Formula & Space group & System & observed & Method & Remark & Volume per atom [Å³/atom] \\
\hline
germanium monoselenide (GeSe) & Pm-3m, No. 221 & - & GeSe (Pnma): volume = 22.91 Å³/atom (diffraction) & WC & - & 19.7 \\
GeNb7 & I4/mmm, No. 139 & under uniaxial strain of +3% in the [110] direction & - & GGA-PBEsol & - & 17.3 \\
Pb3Se2SnTe2 & P4/mmm, No. 123 & - & - & PET-OMAD-S (machine-learned potential) & - & 30.6 \\
Nb5W4 & P-3m1, No. 164 & - & - & GGA-PBEsol & - & 16.6 \\
W3Co2Al3 & P-62m & -2.4% biaxial strain in the (11-20) plane & - & EAM (force field) & doubtful: the cells may differ in a second way, such as a distortion that only some of them made, so their differences needn't come from the stated change & 16.0 \\
PoSe3 & Im-3m, No. 229 & (001) plane strained biaxially by +0.75% & - & MS0 & - & 25.7 \\
Pb4Al6O12Te & I-43m & - & - & HSE & - & 18.1 \\
TiSnTaS6 & R3 & -0.8% biaxial strain in the (0001) plane & - & HSE06+D3(BJ) & - & 19.7 \\
CGa2GeV4 & P-3m1, No. 164 & - & - & r²SCAN & - & 13.1 \\
Al3Ni2Pt & P4/mmm, No. 123 & - & - & GGA-PBEsol & - & 12.6 \\
Ag2SbGaSe4 & C2 & - & - & r²SCAN & - & 27.9 \\
PbSnBeSe3 & P21/m & - & - & HSE & - & 27.8 \\
GeOSn3 & Cmcm, No. 63 & - & - & r²SCAN & - & 21.2 \\
β-CCuNS & R3m, No. 160 & under uniaxial strain of +1.6% in the [11-20] direction & unstrained CCuNS (Pbca): volume = 16.53 Å³/atom (diffraction) & r²SCAN & - & 17.0 \\
Ba2NiPtZn6 & Fm-3m, No. 225 & - & - & SevenNet-l3i5 (machine-learned potential) & - & 22.9 \\
AlAsSeZn & R3m, No. 160 & - & - & GGA-PBEsol & - & 22.6 \\
PbCd3SeTe3 & Pmm2 & -0.5% biaxial strain in the (001) plane & - & r²SCAN & - & 36.3 \\
Co2AgCu2 & I4mm & - & - & EAM (force field) & - & 12.9 \\
MgPb4S3Se2 & I4/mmm, No. 139 & - & - & r²SCAN & - & 26.6 \\
dry ice (carbon dioxide) & - & at 8 GPa & CO2 (Pa-3) at ambient pressure: volume = 14.82 Å³/atom (150 K, diffraction) & DFT-LDA & - & 9.8 \\
Ru2CoAgAl6 & Amm2 & - & - & PET-OMat-S (machine-learned potential) & - & 14.1 \\
AlMo8NiTi2 & P-1, No. 2 & at 6 GPa & - & GGA-PBEsol & - & 14.5 \\
SnGe11 & C222 & -1.5% biaxial strain in the (010) plane & - & r²SCAN & - & 23.3 \\
Au6GeSO8 & I41/amd & - & - & GGA-PBEsol & - & 13.7 \\
GeSe3Sn3Te & Imma, No. 74 & ordered, space group Imma, 50% unlike pairs & - & PET-OMAD-S (machine-learned potential) & - & 26.3 \\
AlTiZn & P63/mmc, No. 194 & under uniaxial strain of +2% in the [1-100] direction & - & DFT-LDA & - & 14.8 \\
C28H12F4N4O2S2 & P-1 & - & volume = 11.58 Å³/atom (298 K, diffraction) & r2SCAN+D3(BJ) & - & 11.0 \\
In3Ru & P42/mnm, No. 136 & - & - & BEEF-vdW & - & 23.6 \\
ScPd5Sb & P4/mmm & - & - & PBEsol+SOC & - & 16.7 \\
barium bismuthate (BaBiO3) & Pm-3m, No. 221 & at 16 GPa & BaBiO3 (C2/m) at ambient pressure: volume = 16.42 Å³/atom (diffraction) & r²SCAN & - & 15.1 \\
Al4CoPtRh2 & R-3m, No. 166 & - & - & r²SCAN & doubtful & 13.2 \\
Fe2Pd3Ni3 & Pm & +1.5% biaxial strain in the (001) plane & - & PET-OMat-S (machine-learned potential) & - & 13.1 \\